First-principles data

MoTiSi3C5 (P3m1)
functional: optB88-vdW
average volume per atom: 12 Å³ per atom

NbTaMoC₃ (P4mm)
functional: PET-OMat-S (machine-learned potential)
average volume per atom: 11 Å³ per atom

GaAl₃Pt₄Ge₄ (P4̄3m)
functional: r2SCAN meta-GGA
average volume per atom: 17 Å³ per atom

PdLaBa₂O₆ (Fm3̄m)
functional: r2SCAN meta-GGA
average volume per atom: 16 Å³ per atom

Hf₂PTe₂ (C2/m)
functional: HSE06+D3(BJ)
average volume per atom: 23 Å³ per atom

Mg3Zn2Se5 (R-3m)
functional: MS0
average volume per atom: 20 Å³ per atom

ordered Sn₀.₂Si₀.₈ (I4̄m2)
functional: GGA-PBEsol
average volume per atom: 23 Å³ per atom

GaAs (I4mm)
functional: r2SCAN meta-GGA
average volume per atom: 20 Å³ per atom
experiment: GaAs (F-43m): volume = 22.59 Å³/atom (diffraction)

GeSi₅ (P3m1), (0001) plane strained biaxially by -0.75%
functional: GFN1-xTB (tight binding)
average volume per atom: 22 Å³ per atom

zinc-blende ZnS, (111) plane strained biaxially by +0.5%
functional: PET-OMat-S (machine-learned potential)
average volume per atom: 20 Å³ per atom
experiment: unstrained ZnS (F-43m): volume = 19.78 Å³/atom (diffraction)

stannite Cu2HgSiTe4 (I-42m), +0.8% uniaxial strain along [100]
functional: PBE0+SOC
average volume per atom: 28 Å³ per atom

InNaRb₂I₄ (P2/m), (100) plane strained biaxially by -0.75%
functional: GGA-PBEsol
average volume per atom: 42 Å³ per atom

Na₂Cs₂SeIBr (I4mm)
functional: MACE-MPA-0 (machine-learned potential)
average volume per atom: 46 Å³ per atom

titanium monoselenide (P6₃/mmc), [0001] axis strained uniaxially by +0.5%
functional: DFT-LDA
average volume per atom: 17 Å³ per atom
experiment: unstrained TiSe (P63/mmc): volume = 17.06 Å³/atom (diffraction)

AuRaSF (P4/nmm)
functional: DFT-LDA
average volume per atom: 21 Å³ per atom

half-Heusler TiCoSb (F-43m)
functional: PET-OMAD-S (machine-learned potential)
average volume per atom: 16 Å³ per atom